Computed values

| Crystal | Symmetry | System | Functional | Remark | Result | measured |
|---|---|---|---|---|---|---|
| LaSe | No. 71 | - | GGA-PBE | - | electronic density of states near the Fermi level (within about 0.4 eV) 0.613 states/eV per atom; Drude ħω_p (rms average over x, y and z) 5.293 eV; orientationally averaged ρλ figure of merit 11.98 10⁻¹⁶ Ω m² | - |
| hexagonal Fe₂P | - | V_P⁰ defect (site 2 of 2), periodic cell with 27 atoms | GGA-PBEsol | - | electronic density of states near the Fermi level (within about 0.4 eV) 0.960 states/eV per atom; spin polarisation near the Fermi level -28.22 %; total spin moment per cell 28.01 μB; largest on-site spin moment 2.258 μB | - |
| TaTi₃Si₄ | No. 47 | Zr_Ta defect, on 1 of 4 sublattice sites | r²SCAN | - | electronic density of states near the Fermi level (within about 0.4 eV) 0.545 states/eV per atom | - |
| Ti₈Mn₄BeOs₃ | No. 221 | - | GGA-PBE | doubtful | electronic density of states near the Fermi level (within about 0.4 eV) 0.831 states/eV per atom; spin polarisation near the Fermi level -17.64 %; largest on-site spin moment 0.536 μB | - |
| TiTaCN | R3m | neutral Ta vacancy, 28-atom cell | GGA-PBEsol | - | electronic density of states near the Fermi level (within about 0.4 eV) 0.272 states/eV per atom | - |
| Sc₄Ir₇Si₆ | No. 229 | Heᵢ⁰ defect, periodic cell with 34 atoms | r²SCAN+SOC | - | electronic density of states near the Fermi level (within about 0.4 eV) 0.390 states/eV per atom | - |
| TiNiCd | No. 189 | - | GGA-PBEsol | - | electronic density of states near the Fermi level (within about 0.4 eV) 0.946 states/eV per atom | - |
| AlB2-type HfB2 | P6/mmm | neutral Hf vacancy, 24-atom cell | GGA-PBE | - | electronic density of states near the Fermi level (within about 0.4 eV) 0.156 states/eV per atom | - |
| Hf3VSe8 | - | sheet | r²SCAN | doubtful | electronic density of states near the Fermi level (within about 0.4 eV) 0.403 states/eV per atom | - |
| Ge₅Si₂C | No. 156 | C_Si⁰ defect (next to 4 Ge), -0.5% biaxial strain in the (0001) plane of the ordered structure, 32-atom supercell | PW91 | - | electronic density of states near the Fermi level (within about 0.4 eV) 0.122 states/eV per atom | - |
| ThCr2Si2-type BaPd₂As₂ | No. 139 | Y_Ba defect, on 1 of 5 sublattice sites | GGA-PBE | - | electronic density of states near the Fermi level (within about 0.4 eV) 0.448 states/eV per atom | - |
| face-centered cubic Ni | - | - | RPBE | - | electronic density of states near the Fermi level (within about 0.4 eV) 1.558 states/eV per atom; spin polarisation near the Fermi level -69.48 %; largest on-site spin moment 0.695 μB | ordered moment = 0.62 μB (for Ni, neutron scattering) |
| CaMgHf₂P₄ | No. 123 | - | GGA-PBE | doubtful | electronic density of states near the Fermi level (within about 0.4 eV) 0.272 states/eV per atom | - |
| TiMoSi₂ | No. 31 | Zr_Ti defect, 25% Zr doping | r²SCAN | - | electronic density of states near the Fermi level (within about 0.4 eV) 0.501 states/eV per atom | - |
| TaWMo₂P₄ | No. 25 | B_P defect (next to 2 Mo and 4 Ta), 12.5% B doping | r²SCAN | - | electronic density of states near the Fermi level (within about 0.4 eV) 0.351 states/eV per atom | - |
| B2 CoAl | Pm-3m | neutral Co-on-Al antisite, 32-atom cell | GGA-PBEsol | - | electronic density of states near the Fermi level (within about 0.4 eV) 0.591 states/eV per atom; spin polarisation near the Fermi level -13.60 %; total spin moment per cell 2.857 μB; largest on-site spin moment 1.508 μB | - |